Computed values

Compound	Space group	System	experimental value	Functional	E_vac − E_VBM [eV]
Cu₂SnS₃(010) slab	Cc, monoclinic	t_film = 11.4 Å	Cu2SnS3 (Cc): ionisation energy = 5.18 eV (powder, photoemission yield spectroscopy)	DFT (PBEsol)	4.96
Al₂O₃	-	thin (0001)-oriented layer, thickness ~9 Å, Sc replacing the outermost Al atoms	-	DFT (PBEsol)	3.01